Calculated properties

[DFT-LDA] BeLi₂Br₄ (beryllium lithium bromide) in I4̄2m, No. 121 (remark: doubtful: it includes the strain energy of another functional's geometry): ΔEf = -1.57 eV per atom
[vdW-DF] Ca₃CdO₄ (calcium cadmium oxide) in Pm3̄m, No. 221: mean atomic volume = 14.5 Å^3/atom
[DFT-LDA] intermetallic CaHgNi₄ in F4̄3m, No. 216: mean atomic volume = 13.4 Å^3/atom
[hybrid DFT (HSE06)] intermetallic Ag₂CoAl₃ in P4/mmm, No. 123, lattice fixed to that of Ir₂CoAl₃: electronic density of states near the Fermi level (within about 0.2 eV) = 0.258 states/eV per atom
[hybrid DFT (HSE06)] Hf2RuN in Immm: lowest zone-center optical phonon frequency (negative if imaginary) = 39.93 cm-1
[hybrid DFT (HSE06)] intermetallic Ta₂CoAl₃ in R3̄m, No. 166, at 10 GPa: electronic density of states near the Fermi level (within about 0.2 eV) = 0.482 states/eV per atom
[hybrid DFT (HSE06)] GeBi2S4 in R-3m: calculated minimum direct energy gap = 1.219 eV
[DFT-LDA] AuAlSe₂ (gold aluminum selenide) in P4₂/m, No. 84: lowest zone-center optical phonon frequency (negative if imaginary) = 38.90 cm-1
[PET-OMat-S (machine-learned potential)] CdIn₂SnN₄ (cadmium indium tin nitride) in I4̄2m, No. 121: lowest zone-center optical phonon frequency (negative if imaginary) = 105.8 cm-1
[SG4] LaGaZn in C2/m: ΔEf = -0.56 eV per atom
[DFT-LDA] intermetallic Ru₄PtAl₅ in P4/mmm, No. 123: ΔEf = -0.74 eV per atom
[HSE12] CdI2-type tin diselenide, under uniaxial strain of +2.25% in the [11̄00] direction, other dimensions fixed: calculated bandgap = 1.47 eV [observed: unstrained SnSe2 (1T layered hexagonal (trigonal), P-3m1): band gap 1.0 eV (optical absorption)]
[hybrid DFT (HSE06)] Sr₅MgS₆ (strontium magnesium sulfide) in C2/m, No. 12, uniaxial strain ε = -1.2% along [010]: cell parameter a = 7.262 Å, lattice parameter b = 12.40 Å, c-axis lattice parameter = 7.251 Å, ρ = 3.528 g/cm^3, average nearest-neighbor distance = 2.862 Å, shortest Mg nearest-neighbour distance = 2.797 Å
[HSE06+D3(BJ)] Hf2SnS4Se2 in Cm: ΔEf = -1.32 eV per atom
[DD-r2SCANH] CaPdO₃ (calcium palladium oxide) in Cmcm, No. 63: calculated minimum direct energy gap = 2.097 eV
[r2SCAN+D3(BJ)] zinc silicon nitride in I4̄2d, No. 122, biaxially strained by -2% in the (110) plane: calculated minimum direct energy gap = 3.862 eV
[DFT (PBEsol)] D03 triiron aluminide: mean atomic volume = 11.3 Å^3/atom
[optB88-vdW] intermetallic HfTiAgCu in P4mm, No. 99: calculated bandgap = 0.00 eV
[MACE-MPA-0 (machine-learned potential)] BaCaOsO6 in P3: mean atomic volume = 13.9 Å^3/atom
[BEEF-vdW] Fe3CoSn8 in P422: ΔEf = 0.06 eV per atom
[DFT (r2SCAN)] InAl₄SbAs₄ in Imm2, No. 44, (001) plane strained biaxially by +1.5%, remaining dimensions unchanged (remark: doubtful): low-frequency dielectric constant = 11.8
[DFT-LDA] SrPb₂Te₃ (strontium lead telluride) in P3̄m1, No. 164: ΔEf = -0.81 eV per atom
[SG4] YRh₂GeAs in I4mm, No. 107: mean atomic volume = 17.0 Å^3/atom
[DFT (r2SCAN)] BaGeF6 in R-3: low-frequency dielectric constant = 8.1